Calculated properties

Y2CuGa (space group P4/mmm), (110) surface, 4.9 Å film / HSE06 (remark: doubtful: it includes the strain energy of another functional's geometry) / surface energy per unit area: 1.13 J m⁻²
MnAlSi (manganese aluminum silicide) (space group P4/nmm), In substitutional on Al, 1 in 8 / r²SCAN / a: 3.808 angstrom / c-axis lattice parameter: 5.888 angstrom / doped-site bond distance d_avg, averaged over the 9 nearest neighbours: 2.730 angstrom / relative change in volume per atom: 2.151 %
La-Pd-Sn compound La2Pd2Sn (space group P4/mbm), (100)-oriented surface, 11.7 Å film / MS0 / electron work function: 2.54 eV
Co-Au-Ag-In compound CoAu2AgIn (space group P3m1), (11-20)-oriented surface, 8.7 Å film / r2SCAN+rVV10 (remark: doubtful: the cells may differ in a second way, such as a distortion that only some of them made, so their differences needn't come from the stated change) / electron work function: 4.59 eV
CaSb (calcium antimonide) (space group P6_3/mmc), (10-10)-oriented surface, 12.3 Å film / GGA-PBEsol (remark: doubtful: the cells may differ in a second way, such as a distortion that only some of them made, so their differences needn't come from the stated change) / surface energy per unit area: 0.51 J m⁻²
Ba-Sr-Ca compound Ba4SrCa2 (space group R-3m) / r²SCAN / ΔHf: 0.01 eV per atom
Pb2SSe (space group Pm), P substituting for S (site 1 of 3), 1 in 12 / HSE06 / calculated largest energy gap near the Fermi level: 0.681 eV / calculated HOMO-LUMO gap: 0.000 eV; vs expt.: undoped PbS0.5Se0.5 (alloy, Fm-3m): band gap = 0.33 eV (300 K)
VPd5 (space group Cmmm), (100) surface, 7.7 Å film / r²SCAN (remark: doubtful) / D(E) averaged from about 0.2 eV below to about 0.2 eV above EF: 0.995 states/eV per atom